MACE-MPA-0 (machine-learned potential) run on Cd4PbSe5 in Imm2, no. 44 finished: formation energy = -0.57 eV/atom
PET-OMat-S (machine-learned potential) run on AuCdPb8 in C222, no. 21 finished: formation energy = 0.00 eV/atom
DFT (PBE) run on HgMnTe2 in R3m, no. 160 (remark: not the ground state; doubtful: it includes the strain energy of another functional's geometry) finished: formation energy = -0.11 eV/atom
DFT-LDA run on O6Si2Ti in C222, no. 21 finished: formation energy = -3.17 eV/atom
DFT (PBEsol) run on YNbO4 (yttrium orthoniobate) in Cmmm, no. 65 finished: formation energy = -3.11 eV/atom
PET-OMat-S (machine-learned potential) run on Ag2CeAs2 in P-3m1 finished: formation energy = -0.61 eV/atom
r2SCAN meta-GGA run on BrI2PbRb in Pmmm, no. 47, P21/m before relaxation (remark: doubtful: it includes the strain energy of another functional's geometry) finished: formation energy = -1.31 eV/atom
DFT (PBE) run on O4TiV in P-421m, no. 113 finished: formation energy = -2.68 eV/atom
SevenNet-0 (machine-learned potential) run on Sn3SiGe4 in P3m1 finished: formation energy = 0.07 eV/atom
DFT (PBE) run on AlGa2P3 in Cm, no. 8 finished: formation energy = -0.48 eV/atom
SevenNet-0 (machine-learned potential) run on Ir6LiP4 in P-6m2, no. 187 finished: formation energy = -0.50 eV/atom
r²SCAN+D3(BJ) run on AsGa2InSb2 in Cm, no. 8 (remark: doubtful: it includes the strain energy of another functional's geometry) finished: formation energy = -0.24 eV/atom
DFT (PBEsol) run on Hf2LuZr in Pmm2, no. 25 finished: formation energy = 0.03 eV/atom
PET-OMat-S (machine-learned potential) run on Al3Cu2Pt in P4/mmm, no. 123 finished: formation energy = -0.45 eV/atom
DFT (PBEsol) run on HgMgSeTe in P3m1, no. 156 finished: formation energy = -0.53 eV/atom
DFT-LDA run on Ga4InN6Sc in Cm, no. 8 (remark: doubtful: it includes the strain energy of another functional's geometry) finished: formation energy = -0.79 eV/atom
DFT (PBEsol) run on Mg2ZrSiO6 in R3 (remark: doubtful: it includes the strain energy of another functional's geometry) finished: formation energy = -2.93 eV/atom
PBEsol+D3(BJ) run on LaLiP2Pb in Pmmm, no. 47 (remark: doubtful: it includes the strain energy of another functional's geometry) finished: formation energy = -0.75 eV/atom
PET-OMat-S (machine-learned potential) run on RuMo in P-6m2 finished: formation energy = 0.07 eV/atom
MACE-MPA-0 (machine-learned potential) run on CdNa2O6Se2 in R-3m, no. 166 finished: formation energy = -1.33 eV/atom
PET-MAD-S 1.6 (machine-learned potential) run on HfZr4NbN6 in Cm finished: formation energy = -1.83 eV/atom
DFT (PBEsol) run on GeSi3Ti4 in P2/m, no. 10 finished: formation energy = -0.59 eV/atom
DFT (PBE) run on B3Bi3N8 in P-6, no. 174 (remark: doubtful: it includes the strain energy of another functional's geometry) finished: formation energy = 0.65 eV/atom
PET-MAD-S 1.6+D3(BJ) (machine-learned potential) run on chalcopyrite copper indium disulfide finished: formation energy = -0.69 eV/atom; vs experimental value: formation enthalpy -222 kJ/mol (give or take 0.034, from 902 to 1,110 K, by Knudsen-cell mass spectrometry)
vdW-DF-cx run on O4RuTa in P21/c, no. 14 (remark: doubtful: it includes the strain energy of another functional's geometry) finished: formation energy = -2.13 eV/atom
PET-MAD-S 1.6 (machine-learned potential) run on CGe4Hf2Si3 in R3m, no. 160 finished: formation energy = 0.30 eV/atom
rVV10 run on CoNi2Si6 in P-3m1 finished: formation energy = -0.29 eV/atom
vdW-DF-cx run on ZrSi (zirconium monosilicide) in P63/mmc, no. 194 finished: formation energy = -0.23 eV/atom; vs experimental value: ZrSi (phase not stated): formation enthalpy -0.802 eV/atom (298 K)
SevenNet-0 (machine-learned potential) run on Ag2HgSiTe4 in I-42m, no. 121 finished: formation energy = -0.13 eV/atom
PET-OMat-S (machine-learned potential) run on Mg6S3SeTe2 in P3m1 finished: formation energy = -1.17 eV/atom
DFT-LDA run on TaAl in P-6m2 (remark: doubtful: it includes the strain energy of another functional's geometry) finished: formation energy = -0.15 eV/atom; vs experimental value: TaAl (phase not stated): formation enthalpy -19.2 kcal/mol (298 K)
MACE-MPA-0 (machine-learned potential) run on TiYZr2 in P3m1, no. 156 finished: formation energy = 0.13 eV/atom